Calculated properties

Calculations on a two-dimensional (2D) nanosheet of monoclinic SSb4Se2Te3 [Cm] (1 layer) with PBE+D3 yield a calculated bandgap energy of 0.6 eV.
With r2SCAN+rVV10, we obtain for orthorhombic GeN2Sn [Ima2] a calculated bandgap energy of 0.9 eV.
With DFT-PBEsol, we obtain for monoclinic HNaO [P21/m] a calculated bandgap energy of 3.0 eV.
With DFT-r2SCAN, we obtain for the (100) facet of tetragonal CdLa2Rh2 [P4/mbm] (7.6 Å film) a calculated bandgap energy of 0.0 eV.
With HSE06@PBE, we obtain for a two-dimensional (2D) nanosheet of GaIn5Te6 a calculated bandgap energy of 2.0 eV.
With LDA+U, we obtain for ZnTe [F-43m] a calculated bandgap energy of 1.5 eV. Experiment gives it a band gap of 2.26 eV (bulk).
With DFT-r2SCAN, we obtain for the (10-10) surface of Al5InN6 [P31m] (14.4 Å film) a calculated bandgap energy of 2.9 eV.
Calculations on a sheet of Sb2Te3 [R-3m] (1 layer) with PW91 yield a calculated bandgap energy of 0.7 eV. When bulk Sb2Te3 (R-3m) is measured, the band gap is 0.28 eV.
Calculations on the (110) facet of tetragonal C2Sr [I4/mmm] (14.6 Å film) with DFT-r2SCAN yield a calculated bandgap energy of 2.0 eV.
Calculations on the (100) surface of alpha-cristobalite SiO2 [P41212] (10.2 Å film) with HSE06@PBE yield a calculated bandgap energy of 4.1 eV. As measured, bulk SiO2 (phase not stated) has a band gap of 9.0 eV (indirect).
Calculations on CdO [F-43m] with RPBE yield a calculated bandgap energy of 0.0 eV. As measured, CdO (Fm-3m) has an optical gap of 2.29 eV (polycrystal, direct, Burstein-shifted, electron concentration 0.9 to 1.6e20 cm-3, photocurrent quantum yield spectra).
Calculations on the (11-20) facet of wurtzite BeO (8.1 Å film) with DFT-PBEsol yield a calculated bandgap energy of 6.1 eV. As measured, bulk BeO (P63mc) has a band gap of 10.4 eV.
With DFT-PBE, we obtain for the (100) facet of orthorhombic O4RuW [Cmmm] (6.8 Å film) a calculated bandgap energy of 0.0 eV.
With DFT-PBEsol, we obtain for a (100) film of CdAl2 (about 7 Å thick ({110} on the underlying cubic axes)) a calculated bandgap energy of 0.0 eV.
With BLYP, we obtain for the (11-20) facet of trigonal As2CaCd2 [P-3m1] (4.5 Å film) a calculated bandgap energy of 1.0 eV.
With revPBE, we obtain for cubic KNbO3 [Pm-3m] a calculated bandgap energy of 1.6 eV.
With DFT-PBEsol, we obtain for monoclinic HfN3Ti2 [P2/m] a calculated bandgap energy of 0.0 eV.
With HSE06@PBE, we obtain for orthorhombic AlGaLi2O4 [C2221] a calculated bandgap energy of 5.5 eV.
With DFT (LDA), we obtain for the (100) facet of tetragonal CoNiSi2Zr [I-4m2] (5.6 Å film) a calculated bandgap energy of 0.0 eV.
With HSE06@PBE, we obtain for orthorhombic CaSiSr [Pnma] a calculated bandgap energy of 0.8 eV.
With HSE06@PBE, we obtain for the (100) facet of orthorhombic CdPbSe2 [Pmn21] (8.1 Å film) a calculated bandgap energy of 1.8 eV.
Calculations on the (11-20) surface of hexagonal diamond Si [P63/mmc] (9.6 Å film, hydrogen-capped) with PW91 yield a calculated bandgap energy of 1.3 eV. Experimentally, bulk Si (4-layer polytype, P63/mmc) has a band gap of 1.2 eV (optical transmission).
Calculations on a two-dimensional (2D) nanosheet of CdCl2-type Cl2Mg (2 layers) with WC yield a calculated bandgap energy of 5.9 eV. As measured, bulk Cl2Mg (R-3m) has a band gap of 9.2 eV.
With DFT-PBE, we obtain for the (100) facet of beta-NaFeO2-type MgN2Si (13.2 Å film) a calculated bandgap energy of 2.3 eV. In experiments on bulk MgN2Si (Pna21), the band gap is 5.6 eV (X-ray emission and absorption).